Tersoff (force field) gives SiGe [P-6m2] (+1.5% biaxial strain in the (10-10) plane) a volume of 21.7 Å³ per atom.
DFT (PBEsol) predicts that lanthanum orthoferrite [#127] (remark: doubtful) has a volume of 11.1 Å³ per atom. In the lab, LaFeO3 (Pnma) shows a volume of 12.11 Å³/atom (diffraction).
PET-OMat-S (machine-learned potential) predicts that chalcopyrite cadmium tin phosphide [#122] (-2% isotropic strain within the (100) plane) has a volume of 25.7 Å³ per atom.
hybrid DFT (HSE06) gives ZnTiF6 [Fm-3m] (at 8 GPa) a volume of 13.8 Å³ per atom.
PET-OMat-S (machine-learned potential) predicts that Sn₂InNi₉ [#187] has a volume of 14.1 Å³ per atom.
DFT (PBEsol) predicts that TaLuN₂O [#99] (at p = 10 GPa) has a volume of 12.5 Å³ per atom.
DFT (PBEsol) predicts that In₂SbAl₂P₅ [#119] has a volume of 24.2 Å³ per atom.
DFT (PBEsol) gives ordered Ba₀.₅Sr₀.₅Ga₂ [#10] (remark: doubtful: it relaxed to a cell whose proportions differ from the given one's by over 8%) a volume of 26.8 Å³ per atom.
EAM (force field) predicts that NiPt₆Fe [#123] has a volume of 13.9 Å³ per atom.
MACE-MPA-0 (machine-learned potential) gives Co4Fe3Ni [P-4m2] (at 6 GPa) a volume of 11.0 Å³ per atom.
DFT (r2SCAN) gives gallium [#166] (-2.25% isotropic strain within the (0001) plane) a volume of 20.9 Å³ per atom. In experiments on unstrained Ga (Cmcm), the volume is 18.63 Å³/atom (220 K, diffraction).
DFT (PBEsol) gives GaInB₄As₆ [#8] (under uniaxial strain of -3% in the [001] direction) a volume of 16.6 Å³ per atom.
rev-vdW-DF2 predicts that arsenic monosulfide [#15] (at p = 4.5 GPa) has a volume of 20.7 Å³ per atom. In experiments on AsS (P21/c) at ambient pressure, the volume is 24.95 Å³/atom (293 K, diffraction).
DFT (PBEsol) gives cesium vanadium trichloride [#194] (+1.5% isotropic strain within the (0001) plane) (remark: doubtful: the run may have ended in a false, metastable or unconverged electronic or spin state) a volume of 26.2 Å³ per atom. Measurements on unstrained CsVCl3 (P63/mmc) find a volume of 26.79 Å³/atom (diffraction).
PET-MAD-S 1.6+D3(BJ) (machine-learned potential) gives C₆H₁₀F₆N₂Si [#13] (at p = 8 GPa) a volume of 7.4 Å³ per atom. When C6H10F6N2Si (P2/c) at ambient pressure is measured, the volume is 9.40 Å³/atom (100 K, diffraction).
DFT (PBEsol) gives ordered Ba₀.₅Ca₀.₅O [#123] a volume of 17.6 Å³ per atom.
hybrid DFT (HSE06) predicts that Al₃Zr₂Hf₂ [#191] (-1% isotropic strain within the (0001) plane) has a volume of 19.0 Å³ per atom.
PET-OMat-S (machine-learned potential) gives PuGe [#62] (+1% isotropic strain within the (100) plane) (remark: doubtful: it relaxed to a cell whose proportions differ from the given one's by over 8%) a volume of 23.5 Å³ per atom.
optPBE-vdW predicts that Au₃ZrSr₂Sb₄ [#115] has a volume of 27.1 Å³ per atom.
PET-OMat-S (machine-learned potential) gives PbTe₂ [#205] a volume of 39.4 Å³ per atom.
rev-vdW-DF2 predicts that PdN2F14 [I4/m] (+4.5% biaxial strain in the (001) plane) has a volume of 13.5 Å³ per atom.
DFT (r2SCAN) gives Ti₃N [#182] a volume of 13.8 Å³ per atom.
PET-OMat-S (machine-learned potential) gives Ir4Pd5 [I4/mmm] a volume of 15.2 Å³ per atom.
EAM (force field) predicts that Ag₃Pt₅ [#166] has a volume of 15.1 Å³ per atom.